[PBE+D3(BJ)] TaSTe (space group R3m, #160), sheet, number of layers: 1: computed energy gap = 0.0 eV
[LAK] YAl2 (yttrium dialuminide) (space group I41/amd, #141): computed energy gap = 0.0 eV [lab value: YAl2 (Fd-3m): band gap = 0 eV (a metal, no gap)]
[PW91] HfTiO4 (hafnium titanate) (space group C2/m, #12): computed energy gap = 2.7 eV [lab value: HfTiO4 (orthorhombic, Pbcn): optical gap = 3.42 eV (film, annealed, indirect allowed transition, XPS Hf:Ti 0.38:0.62, optical absorption)]
[optB88-vdW] YAlIn2 (space group P4/mmm, #123): computed energy gap = 0.0 eV
[hybrid DFT (HSE06)] Ge2Bi2Te5 (space group Cm, #8) (remark: doubtful: the k-points may have missed a band edge, or a crossing of bands): computed energy gap = 0.5 eV
[rVV10] Si2GeSn (space group P3m1, #156), (11-20)-oriented surface, d_slab = 8.2 Å, hydrogen termination: computed energy gap = 1.3 eV
[DFT (LDA)] Ga4AlP5 (space group I-4m2, #119): computed energy gap = 1.5 eV
[SCAN] wurtzite mercury(II) selenide, (11-20)-oriented surface, film thickness 8.9 Å: computed energy gap = 1.0 eV [lab value: bulk HgSe (F-43m): band gap = 0.0 eV (zero-gap material)]
[hybrid DFT (HSE06)] In2Sb2Te5Se, sheet: computed energy gap = 0.8 eV
[DFT-PBEsol] Sn2S3Se, sheet: computed energy gap = 1.0 eV
[hybrid DFT (HSE06)] Ge3Si (space group P3m1, #156), (11-20)-oriented surface, d_slab = 11.8 Å, hydrogen termination: computed energy gap = 1.5 eV
[hybrid DFT (HSE06)] cubic BaF2 (space group Fm-3m), (111) surface, 7.2 Å film: computed energy gap = 7.7 eV [lab value: bulk BaF2 (cubic fluorite, Fm-3m): band gap = 11.0 eV]
[hybrid DFT (HSE06)] cuprite (red copper oxide), (111)-oriented surface, film thickness 9.9 Å: computed energy gap = 1.8 eV [lab value: bulk Cu2O (cuprite, Pn-3m): band gap = 2.1 eV]
[DFT-PBEsol] MgCdSe2 (space group I-42d, #122), (110)-oriented surface, film thickness 17.0 Å: computed energy gap = 1.8 eV
[HSE06@PBE] ferroelectric LiTaO3 (space group R3c): computed energy gap = 5.7 eV [lab value: band gap = 4.7 eV]
[DFT (r2SCAN)] MgCdHgTe3 (space group Imm2, #44), (010)-oriented surface, film thickness 9.2 Å: computed energy gap = 1.6 eV
[DFT-PBE] Ta3V2C5 (space group Immm, #71), (001)-oriented surface, film thickness 7.7 Å: computed energy gap = 0.0 eV
[PBE+D3] Li4GeSiS6 (space group Cm, #8): computed energy gap = 2.3 eV
[r2SCAN+D4] rhombohedral Sb2Se3 (space group R-3m), sheet, 2 layers: computed energy gap = 0.5 eV [lab value: bulk Sb2Se3 (phase not stated): band gap = 1.2 eV (direct, approximate)]
[DFT-PBEsol] TiGe2O6 (space group C2), (001) surface, 11.6 Å film: computed energy gap = 3.5 eV
[DFT-PBEsol] wurtzite boron monophosphide, (10-10)-oriented surface, film thickness 8.3 Å: computed energy gap = 0.6 eV [lab value: bulk BP (zincblende, F-43m): band gap = 2.1 eV (300 K)]
[PBE0@PBE] SiTe2 (silicon ditelluride) (space group I-42d, #122): computed energy gap = 2.0 eV
[PBE0@PBE] ZnP2O6 (space group C2/c): computed energy gap = 7.5 eV
[DFT-PBEsol] MgCd3O4 (space group Amm2, #38), (010)-oriented surface, film thickness 8.7 Å (remark: doubtful: the gap is so narrow that the bands may be crossed or inverted): computed energy gap = 0.0 eV